DFT results

Formula, Symmetry, Theory, Mean atomic volume [Å³ per atom], measured
CuAlTe2, I-42d, optB86b-vdW, 28, -
rock-salt YSb, Fm-3m, MS2, 29, volume = 29.28 Å³/atom (diffraction)
Magnéli phase W18O49, -, PBE+U, 14, volume = 13.16 Å³/atom (diffraction)
beta-SrCN2, R-3m, r2SCAN0, 17, "volume = 17.12 Å³/atom (293 K, diffraction)"
B2 YIr, "Pm-3m, no. 221", RPBE, 21, volume = 19.65 Å³/atom (diffraction)
α-Sn, "Fd-3m, no. 227", r2SCAN0, 34, volume = 34.19 Å³/atom (diffraction)
InP, -, revTPSS, 26, volume = 25.03 Å³/atom (diffraction)
klockmannite CuSe, -, RPBE, 21, volume = 19.31 Å³/atom (diffraction)